SnLi₃Te (space group P4/nmm) was studied in GGA-PBEsol, where its V/N equals 21 Å³/atom.

Within r²SCAN, GaZnGeN₃ (space group C222) is found to have a V/N of 11 Å³/atom.

BiMgCdAlTe2 (space group Imm2) was studied in r2SCAN+rVV10, where its V/N equals 33 Å³/atom.

Within r²SCAN, PdNiNd₂O₅ (space group P4₁) is found to have a V/N of 13 Å³/atom.

Within r²SCAN, Ti₉B₂N₈ (space group R3̄m) is found to have a V/N of 9 Å³/atom.

Re₄Mo₃W (space group Pm) was studied in r²SCAN, where its V/N equals 15 Å³/atom.

Fe7GaTe8 (space group C2) was studied in r²SCAN, where its V/N equals 27 Å³/atom.

Within r2SCAN+rVV10, Mg₄TeSe₃ (space group R3m) is found to have a V/N of 28 Å³/atom.

AlCuPr (space group P6̄2m) was studied in r²SCAN, where its V/N equals 21 Å³/atom.

Measurements on NH4H2PO4 (P212121) find a volume of 8.85 Å³/atom (diffraction). NH₄H₂PO₄ (space group P2₁2₁2₁) was studied in r2SCAN+rVV10, where its V/N equals 10 Å³/atom.

Gd2Fe3Ni7 (space group R3m) was studied in r²SCAN, where its V/N equals 14 Å³/atom.

Within r²SCAN, Zn₂Si₂As₃P (space group C2) is found to have a V/N of 21 Å³/atom.